| Formula | Space group | Case | Theory | Remark | Calculated Eg (direct) [eV] | experiment |
|---|---|---|---|---|---|---|
| hexagonal NaNbSe2 | No. 194 | - | LDA | - | 1.274 | - |
| Na2HgO2 | I4/mmm | -1.5% biaxial strain in the (001) plane | r2SCAN | - | 2.064 | - |
| rock-salt CaO | No. 225 | -1.5% [001] uniaxial strain | PBE | - | 3.971 | unstrained CaO (NaCl structure, Fm-3m): smallest direct gap = 6.88 eV (2 K, at X) |
| tetragonal K2PdBr4 | No. 123 | - | r2SCAN | - | 1.426 | optical gap = 1.82 eV (single crystal, 8 K, optical absorption) |
| 3C-SiC | No. 216 | (110) in-plane biaxial strain of +1% | SCAN | - | 4.907 | unstrained SiC (3C, F-43m): smallest direct gap = 6.0 eV (298 K) |
| cubic PbTe | No. 225 | in the CaTe lattice | GW (G0W0 from PBE) | - | 0.719 | unstrained PbTe (rocksalt, Fm-3m): smallest direct gap = 0.32 eV (300 K) |
| rock-salt NaCl | - | under 8 GPa pressure | GW (G0W0 from PBE) | - | 8.942 | NaCl (Fm-3m) at ambient pressure: band gap = 8.97 eV |
| cristobalite-type BAsO4 | - | under 5 GPa pressure | LDA | - | 4.884 | - |
| zinc-blende GaP | F-43m | - | r2SCAN | - | 2.280 | smallest direct gap = 2.89 eV |
| cubic Cs2NaBiCl6 | No. 225 | - | HSE06@PBE | - | 4.842 | - |
| rhombohedral Al4C3 | - | under 8 GPa pressure | HSE06 | - | 2.938 | - |
| trigonal ordered Mg0.5Zn0.5O | No. 156 | - | r2SCAN | - | 2.295 | Mg0.5Zn0.5O (alloy, P63mc): band gap = 4.5 eV (film) |
| rhombohedral KLaTe2 | No. 166 | - | PBEsol | - | 2.031 | - |
| FeSi-type RuSi | - | - | GW (G0W0 from PBE) | doubtful: the step to a band edge, which was taken from another method's bands, may not hold here | 0.424 | band gap = 0.26 eV (electrical transport) |
| tetragonal BaCu2Se2 | No. 139 | - | optB88-vdW | - | 0.314 | BaCu2Se2 (Pnma): optical gap = 1.8 eV (roughly, at room temperature, by optical transmission and diffuse reflectance, on a polycrystal) |
| antifluorite K2Se | No. 225 | - | GLLB-SC | - | 5.668 | - |
| cubic BaF2 | Fm-3m | - | GW (G0W0 from PBE) | - | 9.831 | smallest direct gap = 11.0 eV (far-UV reflectance) |
| cubic C | No. 227 | under 15 GPa pressure | GW (G0W0 from PBE) | - | 7.482 | C (diamond, Fd-3m) at ambient pressure: smallest direct gap = 7.3 eV |
| cubic Ca3PCl3 | No. 221 | (001) in-plane biaxial strain of -1.5% | r²SCAN+rVV10 | - | 1.983 | - |
| zinc-blende BeTe | - | uniaxial ε_[111] = +2%, ε⊥ = 0 | GW (G0W0 from PBE) | - | 4.395 | unstrained BeTe (zinc blende, F-43m): smallest direct gap = 4.1 eV (300 K, optical reflection) |
| w-BN | No. 186 | -3.6% biaxial strain parallel to (10-10), zero out-of-plane strain | r2SCAN | - | 8.510 | BN (hexagonal (layered), P63/mmc): smallest direct gap = 6.42 eV (film, 300 K, photocurrent excitation spectroscopy) |
| hieratite (K2SiF6) | - | - | r2SCAN | - | 8.631 | optical gap = 9.6 eV (powder, 7.3 K, exciton peak in synchrotron VUV luminescence excitation spectrum) |
| orthorhombic LiI | No. 63 | - | HSE06@PBE | - | 5.107 | LiI (rock salt, Fm-3m): band gap = 6.1 eV (mostly low-temperature values) |
| T2-MgAl2C2 | - | - | GW (G0W0 from PBE) | - | 3.756 | - |